First-principles data

When orthorhombic Sc₃AlSi₂ (Cmcm) is calculated with r2SCAN meta-GGA, the Wulff-shape surface energy Σγ_hkl A_hkl/ΣA_hkl is 1.307 J m⁻², the equilibrium crystal shape (ECS) flatness is 1.12, the elongation of the crystal's equilibrium form is 1.1, the particle sphericity from the Wulff construction is 0.89 and the formation energy E_f of 5 nm NPs is -0.524 eV per atom. When tetragonal V₁₁Al₄(100) surface (P4₂/mnm) is calculated with r2SCAN meta-GGA, the adsorption energy E_ads of H at the r2SCAN level is -0.99 eV, the adsorption energy E_ads of Cl at the r2SCAN level is -2.60 eV and the r2SCAN adsorption energy of H relative to that of Cl is 1.61 eV. We ran the study of a molecule's splitting in DFT (r²SCAN, on a path from the gas that only a learned potential relaxed) on tetragonal WBe₁₂(101) surface (I4/mmm) (remark: on the first side of (101)) and found that its r2SCAN E_act for surface dissociation of H₂ (gas-phase initial state) is 0 eV. We ran r²SCAN+rVV10 on In3SbS2 (Cc) and found that its formation energy is -0.39 eV per atom. We ran r²SCAN+rVV10 on tetragonal ZrAsSe (P4/nmm) and found that its magnetic moment is 0.00 μB per atom. When CdZnTe2 (I-42d) is calculated with HSE06 hybrid DFT, the calculated lowest direct bandgap is 1.79 eV and the calculated band gap including spin-orbit coupling is 1.49 eV. We ran r²SCAN+rVV10 on tetragonal La₄Ni₂Ru (I4̄2d) and found that its mean formation energy of a set of vacancies is 0.50 eV. When tetragonal MgBeSe₂ (I4̄2d) is calculated with DD-RSH-CAM with spin-orbit coupling, the offset of the lowest direct gap above the band gap calculated with DD-RSH-CAM is 0.00 eV. When tetragonal BePbP₂ (I4̄2d) is calculated with r²SCAN+rVV10, the atomic volume is 20.7 Å³/atom. When the carbon self-interstitial in trigonal HfAl₄C₄ (P3̄m1) is calculated with r2SCAN meta-GGA, the C binding energy (one added atom) is -2.78 eV, the lattice volume expansion due to a single carbon interstitial is 11.8 Å3 and the Δμ_tot of the cell upon incorporation of a single C atom is 0.00 μ_B. We ran r2SCAN meta-GGA on rhombohedral Fe₄RhAl₂(112̄0) surface (R3̄m) and found that its work function Φ is 4.71 eV. We ran r²SCAN+U on orthorhombic LuFeO₃ (Pnma) and found that its atomic volume is 11.0 Å³/atom. In the lab, it shows a volume of 10.94 Å³/atom (diffraction). We ran r2SCAN meta-GGA on G-phase Ta₆Co₁₆Si₇ and found that its formation energy is -0.48 eV per atom. We ran r2SCAN meta-GGA on L10 NiCu and found that its formation energy is 0.08 eV per atom. We ran DFT (PBEsol) on tetragonal cadmium diphosphide and found that its magnetic moment is 0.00 μB per atom. We ran HSE06 hybrid DFT on SrGa2S4 (Cccm) and found that its calculated lowest direct bandgap is 3.94 eV and its calculated band gap including spin-orbit coupling is 3.86 eV. Measurements on SrGa2S4 (orthorhombic, Fddd) find a band gap of 4.4 eV. When monoclinic BaAu₂Sb₂(100) surface (P2₁/m) is calculated with r²SCAN+rVV10, the surface energy σ is 0.69 J m⁻². When orthorhombic Sr₃Ag₂Au₃ (Cmcm) is calculated with r²SCAN+rVV10, the atomic volume is 25.7 Å³/atom. We ran r²SCAN+rVV10 on orthorhombic zirconia (Pca2₁) and found that its atomic volume is 11.3 Å³/atom. As measured, it has a volume of 11.28 Å³/atom (diffraction). We ran r²SCAN+rVV10 on orthorhombic Ba₂Ta₂O₇ (Cmcm) and found that its formation energy is -3.35 eV per atom. When tetragonal Be₇TlSn₈As₁₆ (I4̄) is calculated with r2SCAN meta-GGA, the density is 5.41 g/cc, the energy relative to the most stable decomposition products is 42 meV atom⁻¹, the cohesive energy is 3.33 eV per atom and the D(EF) is 0.20 per eV per atom. When tetragonal In₂TeS₄ (I4/m) is calculated with r²SCAN+rVV10, the modulus of rigidity is 18 GPa and the Young's modulus is 45 GPa. When orthorhombic La₃Pd₃Zn₈ (Immm) is calculated with DFT (PBEsol), the formation energy is -0.50 eV per atom. When orthorhombic BaAu₂P₄ (Fddd) is calculated with r2SCAN meta-GGA, the atomic volume is 23.3 Å³/atom. In experiments on BaAu2P4 (Fddd), the volume is 22.54 Å³/atom (293 K, diffraction).